Computed values

With r2SCAN meta-GGA, we obtain for As2Rb2Si [Ibam, no. 72] a computed least direct gap of 1.77 eV.
Calculations on BaCdO2 [Pnma] with HSE06 hybrid DFT yield a computed least direct gap of 2.40 eV and a computed band gap with spin-orbit coupling of 2.28 eV.
With HSE06 hybrid DFT, we obtain for ClNZn2 [Pna2_1, no. 33] a computed least direct gap of 3.61 eV. Experiment gives it a band gap of 3.21 eV.
With HSE06 hybrid DFT, we obtain for SiSe [Pnma] a computed least direct gap of 0.74 eV.
With HSE06 hybrid DFT, we obtain for AsSe2Te [P1, no. 1] a computed least direct gap of 1.58 eV.
Calculations on O10P2Sn5 [P-1, no. 2] with HSE06 hybrid DFT yield a computed least direct gap of 3.54 eV and a computed band gap with spin-orbit coupling of 3.53 eV.
With HSE06 hybrid DFT, we obtain for tribarium diarsenate [R-3m, no. 166] a computed least direct gap of 6.49 eV.
With HSE06 hybrid DFT, we obtain for tristrontium diarsenate [R-3m, no. 166] a computed least direct gap of 6.21 eV.
With r2SCAN meta-GGA, we obtain for ordered BaHf0.5Ti0.5O3 [P4mm, no. 99] a computed least direct gap of 2.96 eV.
With HSE06 hybrid DFT, we obtain for Sr2YTaO6 [P21/c] a computed least direct gap of 5.53 eV and a computed band gap with spin-orbit coupling of 5.46 eV. In the lab, it shows an optical gap of 4.7 eV (at room temperature, from the onset of optical absorption) and a band gap of 4.7 eV (powder, diffuse reflectance).
With r2SCAN meta-GGA, we obtain for wurtzite-derived Mg2N3P a computed least direct gap of 5.02 eV.
With HSE06 hybrid DFT, we obtain for MgZrO3 [R3c] a computed least direct gap of 6.46 eV and a computed band gap with spin-orbit coupling of 6.44 eV.
With r2SCAN meta-GGA, we obtain for Ba3Mo2O9 [R-3m, no. 166] a computed least direct gap of 2.41 eV.
Calculations on Mg2TeSe [R3m] with HSE06 hybrid DFT yield a computed least direct gap of 2.63 eV and a computed band gap with spin-orbit coupling of 2.34 eV.
Calculations on orthorhombic zinc germanium dinitride [Pna2_1, no. 33] with HSE06 hybrid DFT yield a computed least direct gap of 3.25 eV and a computed band gap with spin-orbit coupling of 3.25 eV. In experiments on ZnGeN2 (Pna21), the band gap is 3.2 eV and the band gap is 3.3 eV (orthorhombic).
With HSE06 hybrid DFT, we obtain for S4SnZn2 [I-42m, no. 121] a computed least direct gap of 2.82 eV and a computed band gap with spin-orbit coupling of 2.81 eV.
With r2SCAN+rVV10, we obtain for calcium diiodide [P-3m1, no. 164] a computed least direct gap of 4.67 eV.
Calculations on Tl3In5Se8 [P422] with HSE06 hybrid DFT yield a computed least direct gap of 0.98 eV and a computed band gap with spin-orbit coupling of 0.82 eV.
Calculations on alpha-Ga4GeO8 [C2/m, no. 12] with HSE06 hybrid DFT yield a computed least direct gap of 4.27 eV and a computed band gap with spin-orbit coupling of 4.25 eV.